Calculations on Br1 Cl1 F2 Sr2 in P4mm with WC (remark: doubtful) yield a hole mass (harmonic mean over directions) of 1.493 m_e.

Calculations on Y2TiInN in P4/mmm with SevenNet-0 (machine-learned potential) yield an elastic constant C44 of 35.01 GPa, a Poisson's ratio (Hill average) of 0.318, a longitudinal speed of sound in a polycrystal of 5.156 km/s, a transverse speed of sound in a polycrystal of 2.663 km/s and an elastic Debye temperature of 326.7 K.

Calculations on Au6 Hg2 Pt3 Zn1 in Cmm2 (-2% biaxial strain in the (100) plane) with r²SCAN yield a lattice constant a of 4.226 Å, a lattice constant b of 12.14 Å, a lattice constant c of 7.973 Å, a density of 18.13 g/cm³, a mean distance to the nearest neighbour of 2.746 Å and a shortest distance from Hg to its first shell of neighbours of 2.758 Å.

Calculations on ordered Ga0.5Al0.5Sb in R3m (+2.4% biaxial strain in the (0001) plane) with r²SCAN (remark: doubtful: the gap is so narrow that the bands may be crossed or inverted) yield a theoretical band gap of 0.13 eV.

With mBEEF, we obtain for Ba6 Ca2 Sr1 Zn3 in Cmm2 a density of states within about 0.4 eV of the Fermi level of 1.139 states/eV per atom.

Calculations on Föppl-structure LiO with r²SCAN yield a lattice thermal conductivity across the c axis at 300 K of 7.672 W/(m K).

With GGA-PBEsol, we obtain for Mg5ZnO6 in P-4m2 an energy of formation of -2.38 eV per atom.

Calculations on S1 Te2 Ti1 in P21/m with DFT-LDA yield a density of states within about 0.2 eV of the Fermi level of 0.278 states/eV per atom.

Calculations on O3-LiMoO2 with DFT-LDA yield a lowest optical phonon at the zone centre (negative if imaginary) of 287.2 cm⁻¹.

With HSE, we obtain for In2 Pd3 Zn1 in P4/mmm an energy of formation of -0.70 eV per atom.

Calculations on Pt3In2S2 in R-3m with PET-OMAD-S (machine-learned potential) (remark: doubtful: the cell is unstable against strain in DFT) yield a shear modulus (Hill average) of 18.00 GPa, a Young's modulus (Hill average) of 50.38 GPa, an elastic constant C11 of 100.8 GPa, an elastic constant C12 of 88.13 GPa, an elastic constant C13 of 56.20 GPa and an elastic constant C33 of 152.8 GPa.

With MACE-MPA-0 (machine-learned potential), we obtain for Cl1 Cs3 I2 in P-3m1 a volume of 53.7 Å³ per atom.

With PET-MAD-S 1.6 (machine-learned potential), we obtain for Cs5 F1 H4 in C2/m (remark: without LO-TO splitting) a top optical phonon of 669 cm⁻¹.

With SevenNet-l3i5 (machine-learned potential), we obtain for C6 Hf2 Ta3 W1 in P-3m1 an elastic constant C44 of 161.5 GPa, a Poisson's ratio (Hill average) of 0.301, a longitudinal speed of sound in a polycrystal of 5.968 km/s, a transverse speed of sound in a polycrystal of 3.186 km/s and an elastic Debye temperature of 468.6 K.

With HSE06+D3(BJ), we obtain for Pt2 Se6 Sn1 in P-3m1 a density of states within about 0.2 eV of the Fermi level of 0.080 states/eV per atom, a shear modulus (Hill average) of 32.97 GPa, a Young's modulus (Hill average) of 83.20 GPa, an elastic constant C11 of 176.3 GPa, an elastic constant C12 of 60.18 GPa and an elastic constant C13 of 35.38 GPa.

With r²SCAN, we obtain for Ti2ZrS4Se2 in P3m1 (-1% biaxial strain in the (0001) plane) a theoretical band gap of 0.00 eV.

Calculations on Ga1 Sb1 (at 1 GPa) with HSE yield a theoretical smallest direct gap of 0.839 eV. Measurements on Ga1 Sb1 (zincblende, F-43m) at ambient pressure find a band gap of 0.7 eV (300 K).

With GGA-PBEsol, we obtain for In1 O2 Rb1 in R3m (remark: doubtful) a hole mass (harmonic mean over directions) of 1.794 m_e.

Calculations on Ba3 In1 N3 in P63/m with r²SCAN yield a hole mass (harmonic mean over directions) of 1.022 m_e.

With GGA-PBEsol, we obtain for Cu4 In1 La1 in Cmmm a bulk modulus of 103 GPa.

Calculations on KPS3 in Immm with r²SCAN yield a static permittivity of 7.9.

Calculations on Co1 Cu2 Ni3 Sn2 in Fmmm (at 6 GPa) with HSE yield a density of states within about 0.2 eV of the Fermi level of 0.252 states/eV per atom.

Calculations on Ga2 Se5 in I4/m with HSE yield a theoretical band gap of 2.39 eV.

Calculations on ordered CdS0.2Se0.8 in R3m with DFT-LDA yield a mean electron mass of 0.06 electron masses.

With PET-OMAD-S (machine-learned potential), we obtain for Ag2 As1 Li1 Se4 in I-4 an energy of formation of -0.24 eV per atom.

With r²SCAN, we obtain for Cd5 S4 Se2 Sn1 in P-3m1 (on the lattice of Pb5SnS4Se2) a mean distance to the nearest neighbour of 2.990 Å and a mean distance from the Cd site to its 6 nearest neighbours of 2.992 Å.

With GGA-PBEsol, we obtain for spinel MgGa2O4 a highest zone-centre vibration of the computed cell of 678.8 cm⁻¹.

Calculations on LuNbO4 in C2/m with GGA-PBEsol yield a static permittivity of 38.5. Experiment gives LuNbO4 (C2/c) a static permittivity of 17.4 (ceramic, microwave frequency (GHz)).

With rev-vdW-DF2, we obtain for Ge2 Mo1 Si2 Ti1 in Amm2 an energy of formation of -0.23 eV per atom.

Calculations on Al2 Ba1 Pt1 in R-3m with r2SCAN-L yield a volume of 24.8 Å³ per atom.

Calculations on B1 Ga1 Li2 S4 in I-4 with r²SCAN yield a lattice constant a of 5.475 Å, a lattice constant c of 9.297 Å, a density of 2.654 g/cm³ and a mean distance to the nearest neighbour of 2.107 Å.

With r²SCAN, we obtain for Bi1 In2 Te1 in R-3m a lowest optical phonon at the zone centre (negative if imaginary) of 63.85 cm⁻¹.